Calculated properties

Formula & Symmetry & Functional & Result & experimental value \\
\hline
cerium gadolinium sulfide (CeGd$_{3}$S$_{4}$) & C2/m, #12 & DFT-r2SCAN & average Bader charge of Ce 1.50 e; average Bader charge of Gd 1.62 e; average Bader charge of S -1.59 e & - \\
V-Ni-Pt compound VNi$_{4}$Pt$_{3}$ & I4/mmm, #139 & DFT-r2SCAN & Ni quadrupolar coupling constant C$_{Q}$ (absolute value) 5.21 MHz; highest pure quadrupole resonance frequency of nickel 2.95 MHz & - \\
Sb1 Si2 Ti5 & I4/mcm, #140 & DFT-r2SCAN & ω$_{p}$ 2.44 eV; root-mean-square Fermi velocity 2.10 ×10⁵ m/s; ρλ 18.5 ×10⁻¹⁶ Ω m²; ħω_p,min 2.12 eV; max. plasma freq. 2.97 eV; ρλ along the most favorable axis 12.2 ×10⁻¹⁶ Ω m² & - \\
Cu1 La5 Ni4 O20 Sr5 & P1, #1 & r2SCAN+U & formation energy relative to the convex hull 3 meV atom⁻¹; density 6.37 g/cm³ & - \\
CaIrInGa & Cmc21 & DFT-r2SCAN & formation energy per atom -0.6 eV per atom & - \\
S1 Se1 Si1 & Ima2, #46 & r2SCAN+rVV10 & electron effective mass along c 0.60 m_0; conduction-band effective mass along b 0.63 m_0; electron effective mass along a 2.8 m_0 & - \\
Tl2VTe3O12 & R-3m & r2SCAN shifted to the HSE06 gap & long-wavelength index of refraction 2.07; optical dielectric constant 4.29; real part of the complex refractive index at 589 nm 2.16; Δn(λ → ∞) 0.133; optical birefringence at 589 nm 0.191; direct absorption edge (α = 1 μm⁻¹) 2.67 eV & - \\
cesium potassium tungsten fluoride (CsKWF$_{6}$) & P$\bar{3}$1c, #163 & DFT-HSE06 & theoretical E$_{gap}$ 2.1 eV & - \\
C$_{17}$H$_{16}$N$_{2}$S & P$\bar{1}$, #2 & r2SCAN+rVV10 & rate of change of the band gap with pressure -54.2 meV/GPa; theoretical band gap volume deformation potential 0.64 eV; theoretical logarithmic volume derivative of the minimum direct bandgap 0.67 eV; bulk modulus B 11.9 GPa & - \\
C$_{6}$H$_{4}$Cl$_{2}$CuN$_{2}$ & P2$_{1}$/c, #14 & DFT-HSE06 & maximum absolute local magnetic moment on Cu (atomic-sphere integration) 0.68 Bohr magnetons; maximum absolute local magnetic moment on Cl (atomic-sphere integration) 0.12 Bohr magnetons & - \\
bismuth sesquioxide (Bi$_{2}$O$_{3}$) & Fdd2, #43 & DFT-r2SCAN & energy separation between the two highest valence bands 0.25 eV & - \\
MnIn2GeO6 & R3 & r2SCAN+U & maximum spin moment within an atomic sphere 4.15 Bohr magnetons & - \\
Mg-Pd-Ga compound MgPdGa$_{4}$ & Cmcm, #63 & DFT-r2SCAN & average Bader charge of Mg 1.59 e; average Bader charge of Pd -1.32 e; average Bader charge of Ga -0.07 e & - \\
Fr2 S4 Si1 & C2/m, #12 & r2SCAN+rVV10 shifted to the HSE06 gap & direct absorption edge (α = 1 μm⁻¹) 4.05 eV; theoretical E$_{onset}$ − E$_{g}$ 0.31 eV; direct absorption edge (α = 10 μm⁻¹) 4.22 eV; linear absorption coefficient (direct transitions, 589 nm) 0.00 per μm; theoretical maximum power conversion efficiency of a 0.5 μm thick solar cell from direct absorption 0.1 % & - \\
Bi1 O6 Pd1 Sb1 & P$\bar{3}$1c, #163 & DFT-r2SCAN & effective mass of electrons 1.50 m_0 & - \\
bismuth chromite (BiCrO$_{3}$) & C2/c, #15 & r2SCAN+U & Néel temperature 67 K; T$_{MF}$ 106 K; Curie-Weiss temperature θ$_{CW}$ -96 K; magnon bandwidth W 20 meV; highest magnon speed 7.8 km s⁻¹; minimum spin-wave velocity 2.7 km s⁻¹ & Néel temperature 109 K (monoclinic C2/c), Curie-Weiss temperature -351 K (fitted between 250 and 400 K, from the magnetic susceptibility, on a polycrystal) \\